{"formula": "monoclinic C12H6Se6", "sg": "No. 15", "xc": "r²SCAN+D3(BJ)-ATM+SOC", "remark": "doubtful", "orientationally averaged effective hole mass (harmonic average) [m0]": 3.938}
{"formula": "monoclinic Mn4Hg2SeTe5", "sg": "No. 8", "xc": "DFT (PBEsol)", "magnetic moment [Bohr magnetons per atom]": 1.65}
{"formula": "Y3In2N5", "sg": "Immm", "xc": "DFT-LDA", "calculated VBM–CBM gap [eV]": 0.81}
{"formula": "orthorhombic Mg3In2Sn3", "sg": "No. 71", "xc": "SG4", "formation energy per atom [eV per atom]": -0.15}
{"formula": "tetragonal URhP2", "sg": "No. 129", "xc": "rMS-RPBEl", "remark": "doubtful: it includes the strain energy of another functional's geometry", "formation energy per atom [eV per atom]": -0.73}
{"formula": "trigonal InGa5AsSb5", "sg": "No. 156", "case": "+1.2% [0001] uniaxial strain", "xc": "r2SCAN meta-GGA", "strain-induced change in total energy [meV atom⁻¹]": 1.300, "longitudinal stress in uniaxial tension (+) or compression (−) [GPa]": 1.239}
{"formula": "tetragonal PtCo4", "sg": "No. 87", "xc": "r2SCAN meta-GGA", "magnetic moment [Bohr magnetons per atom]": 1.57}
{"formula": "trigonal NaCu2LaAs2", "sg": "No. 164", "case": "lattice fixed to that of NaCu2LaP2", "xc": "optB88-vdW", "mean density of states in a window of roughly ±0.2 eV centred on EF [states/eV per atom]": 0.143}
{"formula": "BaBiCuTe3", "sg": "Cmcm", "xc": "DFT (PBEsol)", "photon energy at which the absorption coefficient reaches 10 μm⁻¹ [eV]": 1.407, "optical reflectivity at a wavelength of 589 nm [%]": 50.30, "index of refraction n for 589 nm light": 5.149, "k (589 nm)": 1.905, "index of refraction n for 193 nm light": 1.138, "k (193 nm)": 1.909}
{"formula": "Fe2AsTe", "sg": "P63/mmc", "xc": "DFT (PBEsol)", "remark": "without LO-TO splitting", "top zone-centre optical mode [cm⁻¹]": 240}
{"formula": "rhombohedral LaTlTe2", "sg": "No. 166", "xc": "optB88-vdW", "remark": "without LO-TO splitting", "top zone-centre optical mode [cm⁻¹]": 136}
{"formula": "orthorhombic VAl2Fe", "sg": "No. 66", "xc": "r2SCAN meta-GGA", "remark": "doubtful: it includes the strain energy of another functional's geometry", "formation energy per atom [eV per atom]": -0.14}
{"formula": "HgCr2O4", "sg": "I41/amd", "case": "-1% biaxial strain in the (100) plane", "xc": "HISS", "calculated smallest direct gap [eV]": 4.011, "maximum site-projected spin moment [μB]": 2.492, "lab value": "HgCr2O4 (Fd-3m): ordered moment 1.74 μB (for Cr, assuming a single magnetic phase, at a low temperature, by neutron diffraction, on a polycrystal)"}
{"formula": "orthorhombic Ca2HfTi3Ir4", "sg": "No. 21", "xc": "MACE-MPA-0 (machine-learned potential)", "atomic volume [Å³/atom]": 20.3}
{"formula": "Ca2In", "sg": "Cmcm", "xc": "TASK", "remark": "doubtful: the cell's symmetry or starting geometry may have kept it from a lower structure", "mean density of states in a window of roughly ±0.2 eV centred on EF [states/eV per atom]": 0.613}
{"formula": "cubic Zr3GaC", "sg": "No. 221", "xc": "r2SCAN meta-GGA", "density [g/cm³]": 6.484, "mean nearest-neighbour distance [Å]": 2.435, "a-axis lattice constant [Å]": 4.498, "average distance from the Zr site to its 2 nearest neighbors [Å]": 2.249}